Simulation summary

## Sr2HfTiO6 (strontium hafnium titanium oxide) [P4/mmm, #123]
GLLB-SC results
remark: doubtful
hole effective mass mh* harmonically averaged over directions: 1.397 m_0

## KScTi2O6 (potassium scandium titanium oxide) [Amm2, #38]
PBEsol results
volume: 12 Å^3/atom

## FeB-type TiSi, +2% strain along [010], no Poisson relaxation
PBEsol results
DOS near EF (about ±0.2 eV): 0.283 states/eV per atom

## wolframite-type GaTaO4
HSE06@PBE results
computed VBM–CBM gap: 5.3 eV
observed: band gap 4.61 eV (powder, diffuse reflectance)

## SnO2 (tin oxide) [P3221, #154]
PBEsol results
volume: 16 Å^3/atom
observed: SnO2 (P42/mnm): volume 11.97 Å³/atom (diffraction)

## SnSi2O6 [C2], -0.5% uniaxial strain along [100]
PBE results
volume: 15 Å^3/atom

## Ag2LiCl2Br [P3m1, #156], +3% equibiaxial strain in (0001)
PBEsol results
computed VBM–CBM gap: 1.6 eV

## Ba2HfZrO6 (barium hafnium zirconium oxide) [Fm-3m, #225], under an applied pressure of 3 GPa
r²SCAN results
average electron effective mass: 0.50 m_0

## ZnGeN2 [R-3m], +1.5% biaxial strain in the (10-10) plane, other dimensions held
r²SCAN results
remark: doubtful
hole effective mass mh* harmonically averaged over directions: 0.644 m_0

## SiBr3 [C2/m], +1.12% shear strain between [100] and [010]
r²SCAN+D3(BJ) results
computed smallest valence-to-conduction band gap at the same k-point: 4.579 eV

## SnGeSe2 [Pmc21, #26]
rev-vdW-DF2 results
a-axis lattice constant: 4.030 Å
length of lattice vector b: 4.447 Å
cell length c: 11.30 Å
ρ: 5.728 g/cm3
⟨dNN⟩: 2.637 Å
shortest Se–X distance (X in the first shell): 2.553 Å

## T2-V5B2Si
PBE results
ΔHf: -0.7 eV/atom

## SbO2F [P42/mmc, #131]
SevenNet-0 (machine-learned potential) results
ΔHf: -1.4 eV/atom

## HgZnS2 (mercury zinc sulfide) [R3m, #160]
PBEsol results
bulk modulus B: 67 GPa

## AgNa4Cl5 (silver sodium chloride) [Immm, #71]
PBE0@PBE results
computed smallest valence-to-conduction band gap at the same k-point: 5.424 eV

## LiBi8InTe14 (lithium bismuth indium telluride) [P2/m, #10], -4.5% axial strain in the [010] direction
PBE+D3(BJ) results
energy difference ΔE with respect to the unstrained lattice: 10.48 meV per atom
uniaxial stress (tension positive): -2.231 GPa